rhombohedral Bi6TaO12 (R-3, no. 148), point defect Bi_{i} (q = 0), 38-atom cell
functional: r2SCAN+SOC
D(E) averaged from about 0.4 eV below to about 0.4 eV above EF: 0.135 states/eV per atom

güggenite (Cu2MgO3)
functional: r2SCAN+SOC
D(E) averaged from about 0.4 eV below to about 0.4 eV above EF: 0.370 states/eV per atom

trigonal Os2SrO6(10-11) (P-31m, no. 162), 6.8 Å film
functional: HISS+SOC
calculated smallest valence-to-conduction band gap at the same k-point: 0.998 eV

PdAl4Si (I41/amd), (110) surface, 10.5 Å film
functional: r2SCAN
surface energy per unit area: 1.15 J m-2

rhombohedral Sc2SbS (R3m, no. 160)
functional: r2SCAN
formation enthalpy: -1.53 eV per atom

tetragonal GaPtV(110) (I4mm, no. 107), 9.8 Å film
functional: PBEsol
surface energy per unit area: 1.97 J m-2

trigonal SnZrHf2Se8 (P3m1, no. 156), point defect Br_{Se} (site 3 of 8), 1 in 24
functional: SCAN
calculated energy gap between occupied and unoccupied states: 0.000 eV

tetragonal SnRhSr(100) (P4/nmm, no. 129), 13.4 Å film
functional: MS-PBEl
D(E) averaged from about 0.2 eV below to about 0.2 eV above EF: 0.614 states/eV per atom

trigonal GaCuPdY3Mg3 (P3, no. 143)
functional: TASK
D(E) averaged from about 0.4 eV below to about 0.4 eV above EF: 0.628 states/eV per atom

monoclinic AlGa2BAs4 (Cm, no. 8), point defect Vac_{As} (q = 0) (site 4 of 4), 48-atom cell, from the pure elements
functional: r2SCAN+D4
E_form: 3.91 eV

trigonal Ga2Mn2S5 (P-3m1, no. 164), point defect Vac_{S} (q = 0) (6-fold site), 36-atom cell
functional: HSE06
remark: not the ground state; doubtful: the moment doesn't fit the electron count, so bands are partly filled on this k-mesh
calculated maximum bandgap in the neighbourhood of the Fermi energy: 0.433 eV
calculated energy gap between occupied and unoccupied states: 0.000 eV
net spin magnetization integrated over the cell: 38.52 Bohr magnetons
maximum spin magnetic moment on a single atom: 4.490 Bohr magnetons
lab value: undoped Ga2Mn2S5 (P-3m1): band gap = 1.58 eV (powder, diffuse reflectance)

rhombohedral AgAuMgBa (R3m, no. 160)
functional: PET-MAD-S 1.6 (machine-learned potential)
formation enthalpy: -0.48 eV per atom

tetragonal Al5RuTi (P4/mmm, no. 123), point defect Vac_{Ti} (q = 0), 28-atom cell
functional: HISS
D(E) averaged from about 0.4 eV below to about 0.4 eV above EF: 0.280 states/eV per atom

rhombohedral PbLu2Cl2 (R-3m, no. 166), 2D sheet, 2 layers
functional: HSE03
remark: doubtful: the gap is so narrow that the bands may be crossed or inverted
calculated smallest valence-to-conduction band gap at the same k-point: 0.907 eV

monoclinic Zn2Ag2CaBa (C2/m, no. 12), point defect Sr_{Ca}, 1 in 4
functional: vdW-DF3-opt2
remark: doubtful: it includes the strain energy of another functional's geometry
substitution energy: 0.29 eV

trigonal LuLi2KSb2(11-20) (P-3m1, no. 164), 9.2 Å film
functional: rMS-RPBEl
remark: doubtful: it includes the strain energy of another functional's geometry
surface energy per unit area: 0.38 J m-2

orthorhombic GaIn4P4Sb(010) (Imm2, no. 44), 8.4 Å film
functional: PBEsol
ionization potential: 4.61 eV

cubic AlZnPdTi (F-43m, no. 216)
functional: r2SCAN
a-axis lattice constant: 6.191 Å

SrPt4B (P6/mmm), Pd substituting for Pt (6-fold site), 1 in 24
functional: r2SCAN+SOC
D(E) averaged from about 0.4 eV below to about 0.4 eV above EF: 0.478 states/eV per atom

tetragonal PbSr4Se5(100) (I4/m, no. 87), 19.6 Å film
functional: PBEsol
ionization potential: 4.33 eV

MgHgO2 (C2/c), (001) surface, 8.0 Å film
functional: PBEsol
surface energy per unit area: 0.40 J m-2

cubic Pt6Cr2B(111) (Fm-3m, no. 225), 18.4 Å film
functional: PBEsol
surface energy per unit area: 1.86 J m-2

cubic HfPo(001) (Fm-3m, no. 225), 5.9 Å film
functional: PBEsol
calculated energy band gap: 0.00 eV

hexagonal Ti2PBi(11-20) (P63/mmc, no. 194), 7.3 Å film
functional: r2SCAN
nearest-neighbor distance averaged over all atoms: 2.491 Å
geometric slab thickness excluding atomic radii: 6.099 Å
minimum interatomic distance: 2.359 Å